* ZrHfO4 (P-3m1): PBE+D3(BJ) cell volume per atom 14.1 A^3/atom
* Y3CdAlS7 (P6_3), ε_biax = +0.75% in the (0001) plane: DFT-PBEsol electron effective mass 0.55 m_0
* ordered TiSe0.5S0.5 (Pmc2_1): DFT-PBEsol cell volume per atom 15.8 A^3/atom
* In8SeSTe6 (Cmm2), at 4.5 GPa: PBEsol0 computed VBM–CBM gap 0.00 eV
* TiMo (R-3m): DFT-PBE N(EF) 1.305 states/eV per atom, ⟨vF⟩ 4.083 10⁵ m/s, total energy with respect to the Cmmm structure 256.5 meV/atom
* BPS4 (I222), (001) plane strained biaxially by +3.6%, remaining dimensions unchanged: PBEsol+D3 lowest ω_opt(Γ) (< 0 if imaginary) 80.84 cm-1
* Ba3ZrTi2O9 (Cmm2), (100) plane strained biaxially by +1.6%, remaining dimensions unchanged: rigid-ion Morse (force field) (remark: doubtful) E_strained − E_unstrained 8.328 meV/atom, average of the two in-plane principal stresses (tension taken as positive) 5.954 GPa
* KAgO (I4/mmm): PBE+D3(BJ) cell volume per atom 22.0 A^3/atom; vs expt.: volume = 22.40 Å³/atom (diffraction)
* ordered MnHg0.5Cd0.5 (Fm-3m), ε_[111] = -2.4%, uniaxial: DFT-PBE cell volume per atom 17.6 A^3/atom
* Bi2Te3 (R-3m), ε_biax = +1% in the (0001) plane: r2SCAN+rVV10 E_strained − E_unstrained 1.392 meV/atom, average of the two in-plane principal stresses (tension taken as positive) 0.645 GPa
* GaAl4As5 (Cm): DFT (r2SCAN) enthalpy of formation -0.60 eV atom⁻¹
* Lu3CuS3Te2 (P-62m): PET-OMAD-S (machine-learned potential) cell volume per atom 35.0 A^3/atom
* Sn2GeSiO8 (Cmm2): DFT (r2SCAN) transverse sound velocity vt of the polycrystalline aggregate 4.528 km/s, Debye temperature from elastic wave velocities 691.0 K
* ordered Sn0.25Si0.75C (P-43m): PET-MAD-S 1.6 (machine-learned potential) empirically estimated Vickers hardness 23.66 GPa, longitudinal sound speed in the polycrystalline material 9.462 km/s, transverse sound velocity vt of the polycrystalline aggregate 5.922 km/s, Debye temperature from elastic wave velocities 856.3 K
* BaCaGe2O6 (P4/mmm): MACE-MPA-0 (machine-learned potential) G_VRH 104.4 GPa, E_VRH 256.8 GPa, elastic modulus C11 255.7 GPa, elastic modulus C12 122.2 GPa, elastic modulus C13 107.2 GPa, elastic modulus C33 245.5 GPa
* rock-salt PbSe (Fm-3m), -0.8% biaxial strain in the (001) plane: DFT-PBE (remark: without LO-TO splitting) highest phonon wavenumber at q = 0 (without LO–TO splitting) 46 cm-1; vs expt.: unstrained PbSe (NaCl type, Fm-3m): zone-centre TO phonon = 44 cm⁻¹ (77 K)